Calculated properties

compound	space group	case	method	remark	atomic volume [Å^3/atom]	observed
triclinic C<sub>7</sub>H<sub>5</sub>Br<sub>2</sub>NO<sub>2</sub>	P-1, no. 2	under uniaxial strain of +2% in the [010] direction	r2SCAN+rVV10	-	11.9	unstrained C7H5Br2NO2 (P-1): volume = 12.35 Å³/atom (293 K, diffraction)
hexagonal MnSiN<sub>2</sub>	P6<sub>3</sub>/mmc, no. 194	-	PBEsol	not the ground state	9.7	MnSiN2 (Pna21): volume = 10.83 Å³/atom (diffraction)
orthorhombic InGaS<sub>3</sub>	Cmc2<sub>1</sub>, no. 36	under uniaxial strain of -1% in the [001] direction	rev-vdW-DF2	-	22.4	-
monoclinic C<sub>8</sub>H<sub>4</sub>Cl<sub>2</sub>N<sub>2</sub>	C2/c, no. 15	under 1 GPa	MACE-MPA-0+D3(BJ) (machine-learned potential)	doubtful: it relaxed to a cell whose proportions differ from the given one's by over 8%	12.2	C8H4Cl2N2 (C2/c) at ambient pressure: volume = 12.25 Å³/atom (120 K, diffraction)
orthorhombic Ba<sub>4</sub>Cu	Fdd2, no. 43	-	PBEsol	-	50.2	-
tetragonal SrB<sub>2</sub>Te<sub>4</sub>	I422, no. 97	-	PBEsol	-	27.3	-
orthorhombic YScGaN<sub>3</sub>	Imm2, no. 44	under 10 GPa	LAK	-	11.7	-
CdPt5Pd2	I4/mmm	-	MACE-MPA-0 (machine-learned potential)	-	15.9	-
monoclinic SO<sub>3</sub>	P2<sub>1</sub>/c, no. 14	under uniaxial strain of +2% in the [001] direction	SevenNet-0+D3(BJ) (machine-learned potential)	-	13.7	unstrained SO3 (P21/c): volume = 13.78 Å³/atom (diffraction)
monoclinic C<sub>5</sub>FeO<sub>5</sub>	C2/c, no. 15	under 2 GPa	r2SCAN+D3(BJ)	-	13.3	C5FeO5 (C2/c) at ambient pressure: volume = 16.01 Å³/atom (diffraction)
fct CoPt	-	-	rSCAN	-	13.4	volume = 13.34 Å³/atom (diffraction)
Mg4Zn3O7	R-3m	-1% biaxial strain in the (0001) plane	r²SCAN	-	9.3	-
monoclinic RhCu<sub>4</sub>Al<sub>5</sub>	C2/m, no. 12	+3% (010) biaxial strain	HSE06	-	14.7	-
Mo3ReS6Te2	Imm2	-1.5% biaxial strain in the (010) plane	r2SCAN+D3(BJ)	-	19.2	-
orthorhombic C<sub>4</sub>H<sub>10</sub>N<sub>2</sub>O<sub>4</sub>	Pccn, no. 56	-1% (010) biaxial strain	r2SCAN+D3(BJ)	-	8.2	unstrained C4H10N2O4 (Pccn): volume = 8.60 Å³/atom (293 K, diffraction)
orthorhombic CBrN	Pmmn, no. 59	-	rVV10	-	21.4	-